Al2CrMoO6 (P-3m1), temperature: 300, grain: 20 / Boltzmann equation in PET-OMat, on a structure that the potential relaxed and DFT didn't / share of the lattice thermal conductivity that is tunnelling between modes at 300 K by the Boltzmann equation in a learned potential: 0.77 % / share of the heat-carrying phonons' scattering that is by four-phonon collisions at 300 K by the Boltzmann equation in a learned potential: 2.2 % / free path beyond which half of the heat is carried at 300 K by the Boltzmann equation in a learned potential: 66.7 nm / lattice thermal conductivity along a at 300 K by the Boltzmann equation in a learned potential: 44.59 W/(m K) / lattice thermal conductivity along b at 300 K by the Boltzmann equation in a learned potential: 44.59 W/(m K) / lattice thermal conductivity along c at 300 K by the Boltzmann equation in a learned potential: 23.28 W/(m K)
ZnAlON (R3m), temperature: 300, grain: 20 / Boltzmann equation in PET-MAD, on a structure that the potential relaxed and DFT didn't / share of the lattice thermal conductivity that is tunnelling between modes at 300 K by the Boltzmann equation in a learned potential: 0.63 % / share of the heat-carrying phonons' scattering that is by four-phonon collisions at 300 K by the Boltzmann equation in a learned potential: 5.1 % / free path beyond which half of the heat is carried at 300 K by the Boltzmann equation in a learned potential: 102.7 nm / lattice thermal conductivity along a at 300 K by the Boltzmann equation in a learned potential: 59.84 W/(m K) / lattice thermal conductivity along b at 300 K by the Boltzmann equation in a learned potential: 59.84 W/(m K) / lattice thermal conductivity along c at 300 K by the Boltzmann equation in a learned potential: 48.65 W/(m K)
trigonal Mg₃As₂, temperature: 300 / Boltzmann equation in PET-MAD, on a structure that the potential relaxed and DFT didn't / share of the lattice thermal conductivity that is tunnelling between modes at 300 K by the Boltzmann equation in a learned potential: 7.48 % / share of the heat-carrying phonons' scattering that is by four-phonon collisions at 300 K by the Boltzmann equation in a learned potential: 12.4 % / free path beyond which half of the heat is carried at 300 K by the Boltzmann equation in a learned potential: 10.9 nm / lattice thermal conductivity along a at 300 K by the Boltzmann equation in a learned potential: 2.38 W/(m K) / lattice thermal conductivity along b at 300 K by the Boltzmann equation in a learned potential: 2.38 W/(m K) / lattice thermal conductivity along c at 300 K by the Boltzmann equation in a learned potential: 2.46 W/(m K)
CaMgTe₂ (R3̄m), temperature: 300 / Boltzmann equation in PET-MAD, on a structure that the potential relaxed and DFT didn't / share of the lattice thermal conductivity that is tunnelling between modes at 300 K by the Boltzmann equation in a learned potential: 4.27 % / share of the heat-carrying phonons' scattering that is by four-phonon collisions at 300 K by the Boltzmann equation in a learned potential: 11.7 % / free path beyond which half of the heat is carried at 300 K by the Boltzmann equation in a learned potential: 24.4 nm / lattice thermal conductivity along a at 300 K by the Boltzmann equation in a learned potential: 3.17 W/(m K) / lattice thermal conductivity along b at 300 K by the Boltzmann equation in a learned potential: 3.17 W/(m K) / lattice thermal conductivity along c at 300 K by the Boltzmann equation in a learned potential: 3.98 W/(m K)
Ba₃Lu₄O₉ (R3), temperature: 300 / Boltzmann equation in PET-MAD, on a structure that the potential relaxed and DFT didn't / share of the lattice thermal conductivity that is tunnelling between modes at 300 K by the Boltzmann equation in a learned potential: 31.61 % / share of the heat-carrying phonons' scattering that is by four-phonon collisions at 300 K by the Boltzmann equation in a learned potential: 8.9 % / free path beyond which half of the heat is carried at 300 K by the Boltzmann equation in a learned potential: 7.0 nm / lattice thermal conductivity along a at 300 K by the Boltzmann equation in a learned potential: 1.49 W/(m K) / lattice thermal conductivity along b at 300 K by the Boltzmann equation in a learned potential: 1.49 W/(m K) / lattice thermal conductivity along c at 300 K by the Boltzmann equation in a learned potential: 1.73 W/(m K)
KNaGa2BiSb7 (Pmn21), temperature: 300 / Boltzmann equation in PET-MAD, on a structure that the potential relaxed and DFT didn't / share of the lattice thermal conductivity that is tunnelling between modes at 300 K by the Boltzmann equation in a learned potential: 18.74 % / share of the heat-carrying phonons' scattering that is by four-phonon collisions at 300 K by the Boltzmann equation in a learned potential: 17.8 % / free path beyond which half of the heat is carried at 300 K by the Boltzmann equation in a learned potential: 6.7 nm / lattice thermal conductivity along a at 300 K by the Boltzmann equation in a learned potential: 1.05 W/(m K) / lattice thermal conductivity along b at 300 K by the Boltzmann equation in a learned potential: 0.26 W/(m K) / lattice thermal conductivity along c at 300 K by the Boltzmann equation in a learned potential: 0.29 W/(m K)
IrPS (Pmn2₁), temperature: 300 / Boltzmann equation in PET-MAD, on a structure that the potential relaxed and DFT didn't / share of the lattice thermal conductivity that is tunnelling between modes at 300 K by the Boltzmann equation in a learned potential: 0.07 % / share of the heat-carrying phonons' scattering that is by four-phonon collisions at 300 K by the Boltzmann equation in a learned potential: 3.0 % / free path beyond which half of the heat is carried at 300 K by the Boltzmann equation in a learned potential: 201.7 nm / lattice thermal conductivity along a at 300 K by the Boltzmann equation in a learned potential: 62.72 W/(m K) / lattice thermal conductivity along b at 300 K by the Boltzmann equation in a learned potential: 41.81 W/(m K) / lattice thermal conductivity along c at 300 K by the Boltzmann equation in a learned potential: 51.42 W/(m K)
AlSiPN₄ (R3̄), temperature: 300, grain: 20 / Boltzmann equation in PET-MAD, on a structure that the potential relaxed and DFT didn't / share of the lattice thermal conductivity that is tunnelling between modes at 300 K by the Boltzmann equation in a learned potential: 2.03 % / share of the heat-carrying phonons' scattering that is by four-phonon collisions at 300 K by the Boltzmann equation in a learned potential: 3.2 % / free path beyond which half of the heat is carried at 300 K by the Boltzmann equation in a learned potential: 287.4 nm / lattice thermal conductivity along a at 300 K by the Boltzmann equation in a learned potential: 38.63 W/(m K) / lattice thermal conductivity along b at 300 K by the Boltzmann equation in a learned potential: 38.63 W/(m K) / lattice thermal conductivity along c at 300 K by the Boltzmann equation in a learned potential: 61.33 W/(m K)
ZnGeP₂ (I4̄2d), temperature: 300 / Boltzmann equation in PET-MAD, on a structure that the potential relaxed and DFT didn't / share of the lattice thermal conductivity that is tunnelling between modes at 300 K by the Boltzmann equation in a learned potential: 1.00 % / share of the heat-carrying phonons' scattering that is by four-phonon collisions at 300 K by the Boltzmann equation in a learned potential: 10.0 % / free path beyond which half of the heat is carried at 300 K by the Boltzmann equation in a learned potential: 410.7 nm / lattice thermal conductivity along a at 300 K by the Boltzmann equation in a learned potential: 39.96 W/(m K) / lattice thermal conductivity along b at 300 K by the Boltzmann equation in a learned potential: 39.96 W/(m K) / lattice thermal conductivity along c at 300 K by the Boltzmann equation in a learned potential: 39.29 W/(m K) [experiment: thermal conductivity = 35 W/(m K) (in the basal plane, 300 K), thermal conductivity = 36 W/(m K) (along c, 300 K)]